First-principles data

## Hf7 O16 Ti1 in #2
HSE06 results
energy of formation: -3.56 eV/atom

## rock-salt GaN in Fm-3m
HSE06 results
energy of formation: -0.08 eV/atom
measured: GaN (P63mc): formation enthalpy = -160 kJ/mol, or -0.85 eV/atom

## Ca2 O7 V2 in #2
r2SCAN results
energy of formation: -3.03 eV/atom
measured: formation enthalpy = -3083 kJ/mol (298 K, Kubaschewski's thermochemical tables)

## Na1 Ni2 O3 in #164
r2SCAN results
energy of formation: -1.29 eV/atom

## NbFeSb in F-43m
r2SCAN+rVV10 results
energy of formation: -0.27 eV/atom

## Be2 Ge1 N4 Si1 in #82
r2SCAN+rVV10 results
energy of formation: -1.14 eV/atom

## In2 O7 Ti2 in #12
HSE06 results
energy of formation: -2.48 eV/atom

## As1 Ho5 S5 in #12
r2SCAN results
energy of formation: -2.27 eV/atom

## In1 Mn2 Ti3 in #123
r2SCAN results
energy of formation: -0.17 eV/atom

## ZnGa4Sb4Te in R3m
r2SCAN+rVV10 results
energy of formation: -0.26 eV/atom

## HgO in Pm-3m
r2SCAN results
energy of formation: 0.08 eV/atom
measured: HgO (Pnma): formation enthalpy = -21.5 kcal/mol (calorimetry)

## Fe2 Si3 Zr3 in #63
r2SCAN results
energy of formation: -0.75 eV/atom